r2SCAN predicts that a (11-20) slab of La2Ag2SiSn [P3m1] (7.0 Å film) has a calculated band gap of 0.00 eV.

rVV10 predicts that As substituting for Se (site 4 of 5) in Mo3VS3Se5 [P3m1] (1 in 15) has a density of states within about 0.4 eV of the Fermi level of 0.344 states/eV per atom, a spin polarisation near the Fermi level of -16.62 %, a net spin moment of the cell of 2.372 μB and a largest spin moment on one atom of 0.753 μB.

PBEsol predicts that the (100) surface of Cu2InFeSe4 [I-42m] (5.6 Å film) has a density of states within about 0.2 eV of the Fermi level of 0.449 states/eV per atom, a spin polarisation near the Fermi level of 86.16 % and a largest spin moment on one atom of 2.549 μB.

PBEsol predicts that Ag2ZnAlTe4 [C2] has a density of states within about 0.4 eV of the Fermi level of 0.491 states/eV per atom.

HSE06 predicts that a neutral Ag-on-Na antisite defect in NaAg3S2 [Fd-3m] (24-atom cell) has a calculated widest gap near the Fermi level of 1.278 eV and a calculated gap between filled and empty levels of 1.278 eV.

HSE06 predicts that Ga2AlN3 [Cc] has a calculated widest gap near the Fermi level of 3.978 eV and a calculated gap between filled and empty levels of 3.978 eV. As measured, Ga2AlN3 (alloy, P63mc) has a band gap of 4.09 eV (film, photoluminescence peak).

SCAN gives a vanadium-for-Ti substitution in ScTiSi [P4/nmm] (1 in 8) a density of states within about 0.4 eV of the Fermi level of 0.805 states/eV per atom.

optPBE-vdW predicts that neutral O in an interstitial position in KZrF5 [Immm] (28-atom cell, from the pure elements) (remark: doubtful: it includes the strain energy of another functional's geometry) has a formation energy of 2.12 eV.

HSE06 predicts that TiNbGe [P-62m] (remark: doubtful: it includes the strain energy of another functional's geometry) has a formation energy of -0.67 eV/atom.

HISS predicts that an Al-for-Mg substitution in MgHf2In3 [Cmmm] (1 in 6) has a density of states within about 0.4 eV of the Fermi level of 0.295 states/eV per atom.

HSE06 predicts that a neutral Se-site vacancy (6-fold site) in a sheet of Mg2Al2S2Se3 (36-atom cell) has an electron affinity of 2.87 eV.

HSE06 gives the (100) surface of Ta9Nb2 [C2/m] (7.7 Å film) a work function of 3.87 eV.